Simulation summary

With PBE+U, we obtain for alpha-Cr2O3 (+2% biaxial strain in the (10-10) plane) a largest spin moment on one atom of 2.818 μB. As measured, unstrained Cr2O3 (corundum, R-3c) has an ordered moment of 2.76 μB (for Cr).

Calculations on spinel ZnCr2S4 (space group Fd-3m) (-2.4% biaxial strain in the (001) plane, other dimensions held) with DFT-PBE yield a largest spin moment on one atom of 2.686 μB, an energy relative to the unstrained cell of 14.77 meV/atom and a mean in-plane stress, positive in tension of -5.313 GPa.

With PW91, we obtain for CdEuP2Zn (space group P3m1) (-3% biaxial strain in the (11-20) plane) a largest spin moment on one atom of 6.708 μB.

Calculations on IrMn2Si2 (space group Pnnm) with DFT-PBE yield a largest spin moment on one atom of 2.980 μB.

Calculations on F8Hg3Ni (space group Cmcm) with PBE+U yield a largest spin moment on one atom of 1.840 μB.

Calculations on AsClMn2 (space group P4mm) (+1.2% biaxial strain in the (001) plane) with rev-vdW-DF2 yield a largest spin moment on one atom of 3.516 μB, an energy relative to the unstrained cell of 0.438 meV/atom and a mean in-plane stress, positive in tension of 0.462 GPa.

With AM05, we obtain for BiClMn2 (space group P3m1) a largest spin moment on one atom of 4.090 μB.

Calculations on Co2NiP2Rh (space group P-62m) (+2% uniaxial strain along [0001], other dimensions held) with DFT-r2SCAN yield a largest spin moment on one atom of 0.988 μB.

Calculations on a sheet of VAsBr with MS2 yield a largest spin moment on one atom of 0.871 μB.

Calculations on NbCo2P (space group I41/amd) with DFT-PBE yield a largest spin moment on one atom of 1.040 μB.

With PBE+U, we obtain for AlCu4Eu4Mg15 (space group Cmmm) a largest spin moment on one atom of 6.760 μB.

Calculations on FeTaO4 (space group P2/c) with LDA+U yield a largest spin moment on one atom of 4.139 μB. Experimentally, FeTaO4 (P42/mnm) has an ordered moment of 2.96 μB (for Fe, 77 K).

Calculations on CuMg2Ni (space group P6_3mc) with DFT-PBE yield a largest spin moment on one atom of 0.000 μB.

With LAK, we obtain for HfO8Ti2V (space group P-4m2) (+3.6% biaxial strain in the (001) plane) a largest spin moment on one atom of 0.966 μB.

Calculations on trirutile CoO6Sb2 with PBE+U yield a largest spin moment on one atom of 2.654 μB. Measurements on it find an ordered moment of 3.3 μB (powder, for Co, neutron diffraction).

With PBE+U, we obtain for FeO14Sr6V3 (space group Amm2) a largest spin moment on one atom of 4.260 μB.